LDA predicts that Sr₂ZnO₂Cl₂ (C2/m) has a computed band-gap energy of 3.68 eV. In experiments on Sr2ZnO2Cl2 (I4/mmm), the band gap is 3.66 eV (powder, 295 K, diffuse reflectance).
mBJ predicts that HgCdSeTe (R3m) has a computed band-gap energy of 0.29 eV.
HSE predicts that PdFeOTe (Pmmn) (udud magnetic order) has a computed band-gap energy of 0.00 eV.
TPSS predicts that Mg₆Si₂NF (Fm-3m) (+1.6% (111) biaxial strain, out-of-plane dimension fixed) has a computed band-gap energy of 0.00 eV.
HSE predicts that AgNaIn₂Te₄ (I-42m) has a computed band-gap energy of 1.06 eV.
GGA-PBEsol gives Cs₂KTiF₆ (Fm-3m) (-2.25% (111) biaxial strain, out-of-plane dimension fixed) a computed band-gap energy of 0.00 eV.
B3PW91 predicts that C₂H₂N₂S (Pnma) has a computed band-gap energy of 3.56 eV.
LDA gives FePd4 (I4/m) (spins parallel) a computed band-gap energy of 0.00 eV.
HISS gives Ti4Ru2NiAl9 (P4mm) (+3% uniaxial strain along [001], other dimensions held) a computed band-gap energy of 0.00 eV.
M06-HF predicts that HfTe₂ (I-42d) has a computed band-gap energy of 5.94 eV.
HSE gives In3Al3As4Bi2 (Cm) a computed band-gap energy of 0.00 eV.
GGA-PBEsol gives VNi5Cu2 (I4/mmm) (-1.2% biaxial strain in the (001) plane) a computed band-gap energy of 0.00 eV.
GGA-PBEsol predicts that Ga₂Al₂AsSb₃ (Pmm2) (Pm site ordering) has a computed band-gap energy of 0.22 eV.
LDA predicts that Al₂Te₃ (I4₁md) (ε_[110] = +3.6%, uniaxial) has a computed band-gap energy of 1.65 eV. In the lab, unstrained Al2Te3 (hexagonal, P63mc) shows a band gap of 2.3 eV.
HSE gives Ga4TaNb3O16 (C2) (-1.2% uniaxial strain along [001]) a computed band-gap energy of 4.88 eV.
r²SCAN gives TaPbSe₂ (P6₃/mmc) a computed band-gap energy of 0.00 eV. Experiment gives TaPbSe2 (P-6m2) a band gap of 0 eV (a metal, no gap).
HSE gives Cs₂LiMnH₆ (P-3m1) a computed band-gap energy of 2.88 eV.
HSE predicts that AgGa₃AsPSe₂ (P1) has a computed band-gap energy of 1.26 eV.
HSE predicts that Ag₃Cu₅ (Cm) has a computed band-gap energy of 0.00 eV.
revM11 predicts that C₄H₆N₂S₂Sn (Pmmn) (under an applied pressure of 4 GPa) has a computed band-gap energy of 10.16 eV.
BLYP gives Rb2CuAgHfTe4 (C222) (at 1 GPa) a computed band-gap energy of 1.50 eV.
HSE gives CuAlF₅ (Immm) a computed band-gap energy of 4.29 eV.
r2SCAN+rVV10 predicts that HCl (Pm-3m) (under an applied pressure of 1.5 GPa) has a computed band-gap energy of 0.00 eV.
HSE gives AlB₆Sb₇ (R3) a computed band-gap energy of 1.21 eV.
HSE gives TiAu₈ (I4/mmm) a computed band-gap energy of 0.00 eV.
PBEsol+DMFT gives Ti3Ta2AlC2 (P3m1) (on the lattice of Zr3Ta2AlC2) a computed band-gap energy of 0.00 eV.
HSE06@PBE gives CsLaS₂ (R-3m) (+0.8% biaxial strain parallel to (11-20)) a computed band-gap energy of 3.34 eV.
HSE06+D3(BJ) gives C₁₂H₈Br₂AgN₄ (P-1) (lattice fixed to that of C₁₂H₈Br₂CuN₄) (remark: doubtful: a missing or small moment may come from starting with too little spin, or none) a computed band-gap energy of 0.00 eV.
HSE predicts that Ti₆C₃N (C2) (lattice fixed to that of Zr₆C₃N) has a computed band-gap energy of 0.00 eV.
DD-RSH-CAM gives K₂AuCuSe₂ (C2/m) (lattice fixed to that of Rb₂AuCuSe₂) a computed band-gap energy of 3.14 eV.
rev-vdW-DF2 predicts that HfSTe (R-3m) has a computed band-gap energy of 0.00 eV.
HSE gives KMnVF₆ (P312) a computed band-gap energy of 3.54 eV.